Task: estimate the DFT-PBEsol result for a two-dimensional (2D) nanosheet of SnTiZrTe₆.
Answer: mean distance to the nearest neighbour 2.814 Å, height between the outermost atoms 3.606 Å, lattice constant a 3.854 Å, lattice constant b 20.64 Å and mean distance from the Te site to its 3 nearest neighbours 2.862 Å

Task: estimate the SevenNet-l3i5 (machine-learned potential) result for Sb₂O₅ (I4/mmm).
Answer: volume 19.0 Å³/atom
In the lab, Sb2O5 (C2/c) shows a volume of 11.37 Å³/atom (diffraction).